| Crystal | Symmetry | System | Method | Remark | Result | observed |
|---|---|---|---|---|---|---|
| Fe2C | Pnnm | - | DFT-r2SCAN | - | density 7.24 g/cm³; energy above competing phases 199 meV/atom; cohesive energy 5.45 eV/atom; states at Fermi level 0.53 per eV per atom | Fe2C (phase not stated): density = 7.16 g/cm³ (X-ray density) |
| Ba2RhNbO6 | P-6m2 | - | DFT-r2SCAN | the crystal is unstable | energy given off on taking up CO2 1.61 eV per molecule | - |
| CsTlHfF6 | P-3m1 | - | DFT-r2SCAN | - | density 6.32 g/cm³; cohesive energy 5.03 eV/atom | - |
| AgNbF7 | P1 | - | DFT-r2SCAN | the magnetic order is undecided | net moment 0.11 μB per atom | - |
| AgTaSe3 | Pnma | - | r2SCAN+rVV10 | - | volume 24.6 Å³ per atom | - |
| ClO2F | Cc | - | DFT-r2SCAN | - | density 2.13 g/cm³; energy above competing phases 1 meV/atom; cohesive energy 2.22 eV/atom | - |
| LuCuW2O8 | P-1 | - | DFT-r2SCAN | - | net moment 0.00 μB per atom | - |
| Ni3HgSnS2 | R-3m | - | DFT-r2SCAN | - | net moment 0.00 μB per atom | - |
| Ni4Ga3Ge | R3 | - | DFT-PBE | - | volume 12.8 Å³ per atom | - |
| LaCu7O12 | Im-3 | - | DFT-r2SCAN | - | volume 9.7 Å³ per atom | - |
| NiTl7OF | P-3m1 | - | DFT-r2SCAN | - | net moment 0.20 μB per atom | - |
| CaCo4O5 | C2/c | - | r2SCAN+U | - | net moment 0.00 μB per atom | - |
| Na5NiO2S | P4/mmm | - | DFT-r2SCAN | - | volume 18.4 Å³ per atom | volume = 18.99 Å³/atom (diffraction) |
| Mo2Br3Cl3 | Amm2 | - | r2SCAN+U+rVV10 | - | density 4.01 g/cm³; energy above competing phases 43 meV/atom | - |
| CaNi2GaO6 | C2/m | - | DFT-HSE06 | - | calculated band gap 0.70 eV | - |
| Li3MnCl6 | C2/m | - | r2SCAN+U | - | density 2.36 g/cm³; energy above competing phases 50 meV/atom | - |
| thorium diphosphate | R-3 | start: r²SCAN | GW (G₀W₀@r2SCAN) | - | calculated band gap 8.58 eV | - |
| Ba2CaPoO6 | P1 | - | r2SCANh | - | volume 15.9 Å³ per atom | - |
| cesium trichlorotitanate(III) | P63/mmc | - | r2SCAN+rVV10 | - | volume 27.1 Å³ per atom | - |
| ordered CsSr0.5Ca0.5Br3 | C2/m | - | optB86b-vdW | - | density 3.80 g/cm³; energy above competing phases 8 meV/atom | - |
| AgMn2O4 | P2/m | transition: Curie | PBE+U linear response | - | Curie-Weiss temperature by linear response 224 K; magnon bandwidth by linear response 75 meV | - |
| CsCl-type thallous fluoride | - | - | DFT-HSE06 | - | calculated band gap 2.15 eV | - |
| Cs2CoPdF6 | I4/mmm | - | r2SCAN+rVV10 | - | largest atomic moment 2.48 μB; magnetisation 0.08 T; lead of parallel spins over the best other order -195 meV per magnetic atom | - |
| VTc2Ge | Fm-3m | - | DFT-r2SCAN | - | energy of formation -0.37 eV per atom | - |
| CsMg2Mn2As3 | P4mm | - | r2SCAN+rVV10 | - | energy of formation -0.69 eV per atom | - |
| CaLa2ZrO6 | R3 | - | DFT-r2SCAN | - | net moment 0.00 μB per atom | - |
| LiCa2P | P63/mmc | - | r2SCAN+rVV10 | - | energy of formation -0.81 eV per atom | - |
| Zr5Pt3Cu | P63/mcm | - | the learned potential PET-MAD | - | height above the crystal of the lowest other structure found, in a learned potential at its own relaxed structures -34 meV per atom | - |
| LiRh2Ge | Fm-3m | - | DFT-r2SCAN | - | volume 12.6 Å³ per atom | - |
| Ba2HOCl | Cmme | - | r2SCAN+rVV10 | - | calculated band gap 3.77 eV | - |
| Lu2Pd4ZnSn | P4/mmm | - | DFT-PBE | - | energy of formation -0.79 eV per atom | - |
| ordered RuGe0.5Si0.5 | P21 | - | DFT-r2SCAN | - | net moment 0.00 μB per atom | - |